Crystal; Space group; System; Method; Remark; Result; measured
Th3Si2; P4/mbm; on the lattice of Th3Ge2; DFT (LDA); -; density of states within about 0.2 eV of the Fermi level 0.872 states/eV per atom; -
rhombohedral ordered Ga₀.₅Al₁.₅O₃; No. 155; -; DFT-PBE; -; energy relative to the R3 order 7.612 meV/atom; -
tetragonal FeNi; No. 123; fixed FePt cell; WC; -; magnetic moment 1.7 μB per atom; unstrained Fe0.5Ni0.5 (alloy, Fm-3m): saturation moment per atom = 1.65 μB (magnetisation)
monoclinic InGe₂TaTe₈; No. 8; ε_[010] = -0.75%, uniaxial; rev-vdW-DF2; -; volume 31 Å³ per atom; -
monoclinic GaAlO₃; No. 8; -; DFT-PBE; doubtful: it includes the strain energy of another functional's geometry; formation energy -2.4 eV per atom; -
rhombohedral PbCdTe₂; No. 166; biaxially strained by +1% in the (0001) plane; DFT-PBE; -; volume 32 Å³ per atom; -
rhombohedral KYS₂; No. 166; external pressure of 2 GPa; DFT-PBE; without LO-TO splitting; highest zone-center phonon 276 cm⁻¹; -
cubic PtVSi; No. 216; -; DFT-PBEsol; -; "density 9.934 g/cm³; mean distance to the nearest neighbour 2.460 Å; lattice constant a 5.680 Å; mean distance from the V site to its 4 nearest neighbours 2.460 Å"; -
tetragonal Cs₂HgF₄; No. 139; -; DFT (LDA); -; volume 21 Å³ per atom; -
rhombohedral Hg₂Cd₃S₄Se; No. 160; -; PET-MAD-S 1.6 (machine-learned potential); without LO-TO splitting; highest zone-center phonon 291 cm⁻¹; -
Pb2ZrTiO6; P4mm; +2% uniaxial strain along [100]; MACE-MPA-0 (machine-learned potential); -; "energy relative to the unstrained cell 1.787 meV/atom; uniaxial stress, positive in tension 2.109 GPa"; -
monoclinic As₄P₃Cl₃; No. 7; -; PBE+D3; -; calculated band gap 0.7 eV; -
HfGeO4; P-4m2; -; DFT-PBE; -; calculated smallest direct gap 0.924 eV; -
tetragonal NbBi; No. 109; +1.6% biaxial (001) strain at constant perpendicular cell length; WC; -; calculated band gap 0.0 eV; -
HfSnSe3Te; Cm; +3% biaxial strain in the (100) plane, other dimensions held; DFT (LDA); -; density of states within about 0.2 eV of the Fermi level 0.385 states/eV per atom; -
trigonal Mg₄CdZnO₆; No. 164; -; HSE06@PBE; -; calculated band gap 3.9 eV; -
Ag2NiSn; Fm-3m; -; DFT (LDA); -; formation energy 0.1 eV per atom; -
famatinite Cu₃SbS₄; No. 121; biaxially strained by +1.5% in the (001) plane; DFT (LDA); -; volume 19 Å³ per atom; unstrained Cu3SbS4 (I-42m): volume = 19.55 Å³/atom (diffraction)
triclinic MoTe₄Br; No. 2; -; PBE0@PBE; -; calculated smallest direct gap 1.853 eV; -
rhombohedral ordered Cd₀.₄Zn₀.₆O; No. 160; -; MACE-MPA-0 (machine-learned potential); -; formation energy -1.4 eV per atom; -
rhombohedral Li₁₆Ta₂N₈O; No. 148; biaxially strained by +1.5% in the (0001) plane; DFT-PBE; -; "hole mass (harmonic mean over directions) 2.843 m_e; energy relative to the unstrained cell 1.848 meV/atom; mean in-plane stress, positive in tension 2.244 GPa"; -
brookite TiO2; Pbca; -; DFT-PBE; -; hole mass (harmonic mean over directions) 1.491 m_e; TiO2 (anatase, I41/amd): hole mass = 0.8 m_e
RuCoIrSi6; P3m1; -; DFT-PBEsol; -; volume 14 Å³ per atom; -
trigonal La₂ScAl₃O₉; No. 164; fixed La₂YAl₃O₉ cell; DFT-r2SCAN; -; electron effective mass 0.93 electron masses; -